crystal & symmetry & case & observed & method & result \\
\hline
Y₅Ir₂Ge & I4/mcm, tetragonal & - & - & DFT-r2SCAN & 4d orbital population per Y atom (occupied states) 2.0; mean energy of the filled yttrium 4d states measured from the Fermi level -2.16 eV; 5d orbital population per Ir atom (occupied states) 8.1; mean energy of the filled iridium 5d states measured from the Fermi level -2.71 eV; 4s orbital population per Ge atom (occupied states) 1.4; mean energy of the filled germanium 4s states measured from the Fermi level -8.33 eV \\
SnV₄Se₈ & C2/m, monoclinic & - & - & DFT-r2SCAN & size of the spin moment per vanadium atom with spin-orbit interaction included 1.71 Bohr magnetons \\
laurionite (lead chloride hydroxide) & - & - & - & DFT-r2SCAN & calculated Eg (direct) 3.92 eV; calculated energy gap including spin-orbit interaction 3.52 eV \\
ordered Ba₀.₅Ca₀.₅Si & Amm2, orthorhombic & - & - & DFT-r2SCAN & interband part of Im ε(ω) at a photon energy of 0.5 eV 9.5; interband part of Im ε(ω) at a photon energy of 0.75 eV 9.9; interband part of Im ε(ω) at a photon energy of 1 eV 9.0; interband part of Im ε(ω) at a photon energy of 1.25 eV 8.4; interband part of Im ε(ω) at a photon energy of 1.5 eV 8.0; interband part of Im ε(ω) at a photon energy of 2 eV 11 \\
Li4ZrTiO6 & C2 & - & - & DFT-r2SCAN & effective electron mass at 9° to the [101] direction 1.9 m0; effective mass of electrons along the crystallographic b axis 1.9 m0; effective electron mass at 10° to the [101̄] direction 3.4 m0 \\
Mn₃NiIr₁₂ & P4/mmm, tetragonal & Ir-193 Mossbauer data & - & DFT-r2SCAN & mean isomer shift δ with respect to metallic iridium 0.43 mm/s \\
Eu₂MgSi₂O₇ & P4̄2₁m, tetragonal & - & - & DFT-r2SCAN & 2p orbital population per O atom (occupied states) 4.9; band center ε_2p − E_VBM of occupied O states -6.69 eV \\
RbK₃Np₂Se₆ & C2/m, monoclinic & - & - & r2SCAN+rVV10 shifted to the HSE06 gap & RI at 589 nm (21° from the c axis) 2.39; n(589 nm) at 8° from the b axis 2.49; n(589 nm) at 34° from the a axis 2.89 \\
KLa5V2O13 & C2/m & - & - & DFT-r2SCAN & calculated Eg 3.3 eV \\
Mg₆IrZn₁₂ & R3̄, rhombohedral & - & - & DFT-r2SCAN & Drude plasma frequency 5.01 eV; r.m.s. Fermi speed 7.33 ×10⁵ m/s; ρ0 × λ 15.6 ×10⁻¹⁶ Ω m²; lowest plasma frequency ωp 4.43 eV; largest principal plasma frequency 5.27 eV; resistivity × MFP along the best axis 14.4 ×10⁻¹⁶ Ω m² \\
BaCrSn₂F₈ & P1̄, triclinic & - & - & DFT-HSE06 & magnitude of the largest Cr magnetic moment within atomic spheres 3.00 Bohr magnetons \\
Pd₇AgTe₂ & I4/mmm, tetragonal & - & - & DFT-r2SCAN & interband part of Im ε(ω) at a photon energy of 3 eV 9.9; interband part of Im ε(ω) at a photon energy of 5 eV 4.2 \\
Cs₂Se₃S₂ & C2/m, monoclinic & - & - & r2SCAN+rVV10 & shortest Se–S bond length 2.19 Å; shortest Cs–Se bond length 3.58 Å \\
Li₂Mg₂RuPdSn₂ & P4̄m2, tetragonal & - & - & DFT-r2SCAN & electric field gradient (EFG) Vzz at tin nuclei -7.27 ×10²¹ V/m²; tin electric field gradient (EFG) asymmetry parameter 0.78 \\
AmZn₅ & P6/mmm, hexagonal & - & - & DFT-r2SCAN & g(EF) 0.41 per eV per atom \\
Rb₃Mo₂Br₉ & P6₃/mmc, hexagonal & - & volume = 31.38 Å³/atom (diffraction) & r2SCAN+U+rVV10 & volume per atom 32 Å³ per atom \\